At the PBEsol level, NaBiSeTe in P3m1 shows an enthalpy of formation of -0.40 eV per atom. At the HSE06 level, w-BN in P6_3mc shows a theoretical band gap of 6.68 eV. Measurements on BN (hexagonal, P63/mmc) find a band gap of 6.0 eV. At the LDA level, FeTaP2I2 in P-6m2 (+1.6% isotropic strain within the (0001) plane) shows a net magnetic moment μ of 0.22 Bohr magnetons per atom. At the LDA level, CdZnS2 in P-4m2 (+1% strain applied along the [110] axis) shows a theoretical lowest direct band-gap energy E_dir of 1.339 eV. According to optB88-vdW, a two-dimensional structure of BiSbS3 (+1.6% in-plane biaxial strain) has a mean in-plane 2D stress (positive = tensile) of 1.451 N/m. At the PBE level, In2SbAs in P-4m2 (+2% isotropic strain within the (001) plane) shows an ε_zz (z normal to the (001) plane) of -2.181 %. According to r2SCAN+D3(BJ), Al6PAs5 in Cm (remark: doubtful: it includes the strain energy of another functional's geometry) has an enthalpy of formation of -0.62 eV per atom. According to PBE, YAlGa4N6 in Cm has a mass per unit volume of 5.299 g/cm^3, a mean nearest-neighbour distance of 1.958 Å, a cell length a of 5.737 Å, a cell length b of 9.930 Å, a c lattice constant of 5.268 Å and an angle between the a and c axes of the conventional cell of 90.16 degrees. At the PBEsol+D3(BJ) level, a two-dimensional structure of Bi2Te3 shows an ionization energy of 5.29 eV. According to r2SCAN, AlIn3O6 in R-3 (remark: doubtful) has a harmonic mean of the directional hole effective masses of 1.423 m₀. According to LDA, Au2CuSn3 in C2/m (-3.6% isotropic strain within the (100) plane) has a density of states within about 0.4 eV of the Fermi energy of 0.366 states/eV per atom. At the PBEsol level, ZnCdGeSiO6 in R3 (remark: doubtful) shows a harmonic mean of the directional hole effective masses of 2.203 m₀. According to PBEsol, PbTeO3 in P21/m has a harmonic mean of the directional hole effective masses of 1.257 m₀. At the PBE level, LaCrZnAl3 in Pmma shows a maximum local spin moment of 2.200 μ_B. At the Stillinger-Weber (force field) level, Cd2HgSTe2 in Imm2 (+0.8% uniaxial strain along [001]) shows an average volume per atom of 30.8 Å³ per atom. According to LDA, Sn2GeSiO6 in R3 has an average electron effective mass of 0.85 m₀. At the PBE level, Hf2Ti2CN3 in R3m (+2% biaxial strain in the (0001) plane) shows an average volume per atom of 11.2 Å³ per atom. At the PBE level, AlB4N5 in R3m (+2% isotropic strain within the (10-10) plane) shows a harmonic mean of the directional hole effective masses of 0.962 m₀. At the PBE level, TiSe2 in P4_2/nmc (at 2 gigapascals) shows an average volume per atom of 21.0 Å³ per atom. In experiments on TiSe2 (P-3m1) at ambient pressure, the volume is 21.60 Å³/atom (diffraction). At the PBEsol level, D022 NbAl3 shows an average volume per atom of 15.7 Å³ per atom. At the PBEsol level, α-GeTe shows an average volume per atom of 26.2 Å³ per atom. When GeTe (Fm-3m) is measured, the volume is 26.81 Å³/atom (diffraction). According to PBEsol, In3Al5Sb8 in Cm has an enthalpy of formation of -0.10 eV per atom. At the SevenNet-l3i5 (machine-learned potential) level, Sr2HfSnO6 in I4/m (remark: without LO-TO splitting) shows a highest phonon wavenumber at q = 0 (without LO–TO splitting) of 775 cm⁻¹. At the PBE level, rhombohedral B13C2 shows an average volume per atom of 7.5 Å³ per atom. According to PBE, V3GeTe5Se in Fmm2 (shear strain of +4.5% between the [010] and [001] directions) has a theoretical band gap of 0.33 eV. According to PET-OMat-S (machine-learned potential), AuNiSn2 in P3m1 (remark: without LO-TO splitting) has a highest phonon wavenumber at q = 0 (without LO–TO splitting) of 251 cm⁻¹. According to PBE+D3(BJ), VSn2S4Se2 in P3m1 has a cell length a of 3.597 Å, a c lattice constant of 17.37 Å, a mass per unit volume of 4.900 g/cm^3 and a mean nearest-neighbour distance of 2.541 Å. According to MACE-MPA-0 (machine-learned potential), Al8P7As in Pmm2 (+2% strain applied along the [010] axis) has an average volume per atom of 21.1 Å³ per atom. According to LDA, Hg2GeSe4 in I-4 has a mass per unit volume of 7.470 g/cm^3, a mean nearest-neighbour distance of 2.454 Å, a cell length a of 5.626 Å, a c lattice constant of 11.09 Å and a Ge-site bond length averaged over the 4 nearest neighbours of 2.377 Å. Measurements on Hg2GeSe4 (I-4) find a density of 7.09 g/cm³ (tetragonal, low-temperature modification, direct experimental density, not X-ray) and a = 5.679, c = 11.258 Å (low-temperature tetragonal, 298 K). According to PBEsol, SiGe5N8 in Pm (-1.5% isotropic strain within the (001) plane) has an average volume per atom of 11.8 Å³ per atom. At the BLYP level, MnSeO4 in Cmcm (remark: not the ground state) shows a maximum local spin moment of 4.429 μ_B. When MnSeO4 (Cmcm) is measured, the ordered moment is 4.76 μB (α, NiSO4 type, for Mn, 5 K, neutron diffraction). At the LDA level, Ag2ZnGeS4 in I-4 (+1.5% biaxial strain in (001), no Poisson relaxation) shows a theoretical band gap of 0.71 eV. In experiments on unstrained Ag2ZnGeS4 (phase not stated), the band gap is 2.5 eV (powder).